First-principles data

At the GGA-PBEsol level, orthorhombic Sn2Pb3SeTe4 (Imm2, no. 44) (remark: doubtful: the gap is so narrow that the bands may be crossed or inverted) shows a calculated Eg^dir of 0.023 eV.

According to r²SCAN, orthorhombic beryllium thallium titanium telluride BeTl2TiTe4 (Fmm2, no. 42) has an atomic volume of 31 Å³/atom.

According to TASK, KInBiH (P3m1) has a conduction-band effective mass of 0.06 mₑ.

According to r²SCAN, Zr2Ga3 (Cmcm) has a ΘD (elastic) of 404.2 K.

At the DD-r²SCANH level, C4H9NO2Se (P-1) shows a calculated Eg^dir of 6.956 eV.

At the MVS level, trigonal lithium tantalum oxide LiTaO2 (P3m1, no. 156) (P3m1 site ordering, fraction of unlike pairs = 25%) shows a calculated band-gap energy of 0.0 eV.

According to r²SCAN, wurtzite InN (P63mc) has an atomic volume of 16 Å³/atom. In experiments on it, the volume is 15.39 Å³/atom (diffraction).

According to optPBE-vdW, rhombohedral magnesium yttrium oxide Mg3Y2O6 (R3m, no. 160) (remark: doubtful: it includes the strain energy of another functional's geometry) has a formation energy per atom of -3.2 eV per atom.

According to r²SCAN, tetragonal samarium chromium molybdenum oxide Sm2CrMoO8 (I-4m2, no. 119) has a net magnetic moment μ of 1.0 Bohr magnetons per atom.

At the HSE level, Sn2Ge2SSe3 (I4/mmm) (at 3 GPa) shows a calculated band-gap energy of 0.0 eV.

At the r²SCAN+SOC level, tetragonal Nb7Mo intermetallic (P4/mmm, no. 123) shows a DOS within ~0.2 eV of EF of 1.263 states/eV per atom.

At the optB86b-vdW level, trigonal Nb3Ru2Mo4 intermetallic (P-3m1, no. 164) (remark: doubtful) shows a DOS within ~0.2 eV of EF of 1.029 states/eV per atom.

According to PBEsol+SOC, rhombohedral magnesium tin antimonide MgSn2Sb2 (R-3m, no. 166) has a DOS within ~0.2 eV of EF of 0.296 states/eV per atom.

At the HSE level, monoclinic chromium vanadium phosphide CrV3P4 (Pm, no. 6) ((001) biaxial strain, ε = -2%) shows an atomic volume of 12 Å³/atom.

According to HSE, trigonal ordered Ba0.5Sr0.5SO4 (P-3m1, no. 164) has a calculated Eg^dir of 6.808 eV.

According to GGA-PBEsol, trigonal Al5GaAs4Sb2 (P3m1, no. 156) has a calculated band-gap energy of 0.0 eV.

At the PET-OMat-S (machine-learned potential) level, monoclinic titanium tungsten platinum silicide TiWPt2Si2 (P2_1/m, no. 11) shows a lowest optical-branch frequency at the BZ center (negative for an imaginary mode) of 76.93 cm-1.

According to HSE06+D3(BJ), trigonal Pt3V2S4Se6 (P3m1, no. 156) ((0001) biaxial strain, ε = +0.75%) has a net magnetic moment μ of 0.1 Bohr magnetons per atom.

At the r²SCAN level, rocksalt thorium mononitride shows an atomic volume of 17 Å³/atom. In experiments on it, the volume is 17.01 Å³/atom (diffraction).

According to LDA, trigonal Cd5MgSeTe5 (P3m1, no. 156) has a calculated Eg^dir of 0.760 eV.

At the PBEsol+SOC level, trigonal Ce2S2Te (P-3m1, no. 164) (in the Lu2S2Te lattice) shows a net magnetic moment μ of 0.4 Bohr magnetons per atom.

According to MACE-MPA-0 (machine-learned potential), tetragonal Ga2CuIr2FeTi2 (P-4m2, no. 115) has a formation energy per atom of -0.5 eV per atom.

At the SG4 level, rhombohedral vanadium indium nitride V2InN (R3m, no. 160) shows a DOS within ~0.2 eV of EF of 0.746 states/eV per atom and an average Fermi velocity of 2.939 10⁵ m/s.

At the r²SCAN level, monoclinic In3Y4Fe2 intermetallic (P2/m, no. 10) shows a net magnetic moment μ of 0.3 Bohr magnetons per atom.